trigonal CsCaLaBr₆ (P312, no. 149) was studied in DFT-PBEsol, where its formation energy per atom equals -2.1 eV atom⁻¹.

monoclinic strontium orthoplumbate (P2₁/m, no. 11) was studied in DFT-HSE06, where its formation energy per atom equals -1.9 eV atom⁻¹. In the lab, Sr2PbO4 (Pbam) shows a formation enthalpy of -1565 kJ/mol, or -2.317 eV/atom (powder, 298.15 K, isoperibol solution calorimetry in 6M HCl).

Within DFT-r2SCAN, trigonal AgRb₂GaF₆ (P3̄m1, no. 164) is found to have a formation energy per atom of -2.6 eV atom⁻¹.

tetragonal BaCdW₂O₈ (I4̄m2, no. 119) was studied in DFT-HSE06, where its formation energy per atom equals -2.2 eV atom⁻¹.